Simulation summary

VReCl6 (P-31m) by r2SCAN+U → volume per atom 26 Å3/atom
Sc2OsC2 (Immm) by r2SCAN meta-GGA → volume per atom 12 Å3/atom
PtSeS (P3m1) by r2SCAN+rVV10 → volume per atom 20 Å3/atom
Cs3RbTe4 (Pm) by r2SCAN+rVV10 → volume per atom 43 Å3/atom
LiSrAs (lithium strontium arsenide) (No. 189) by DFT (PBE) → volume per atom 24 Å3/atom; vs measured: LiSrAs (Pnma): volume 23.13 Å³/atom (295 K, diffraction)
VWC2 (vanadium tungsten carbide) (No. 160) by r2SCAN meta-GGA → volume per atom 10 Å3/atom
CaOsSb (calcium osmium antimonide) (No. 62) by r2SCAN meta-GGA → volume per atom 21 Å3/atom
KFe3O6 (potassium iron oxide) (No. 63) by r2SCAN+U → volume per atom 14 Å3/atom
SrBi2Te2S2 (No. 166) by r2SCAN+rVV10 → volume per atom 31 Å3/atom
lithium iodide (LiI) (No. 186) by DFT (PBE) → volume per atom 33 Å3/atom; vs measured: LiI (Fm-3m): volume 27.00 Å³/atom (diffraction)
CsLi2GdI6 (cesium lithium gadolinium iodide) (No. 148) by DFT (PBE) → volume per atom 47 Å3/atom
lithium antimonate (LiSbO3) (No. 161) by HSE06 hybrid DFT → volume per atom 10 Å3/atom; vs measured: LiSbO3 (Pnna): volume 10.78 Å³/atom (diffraction)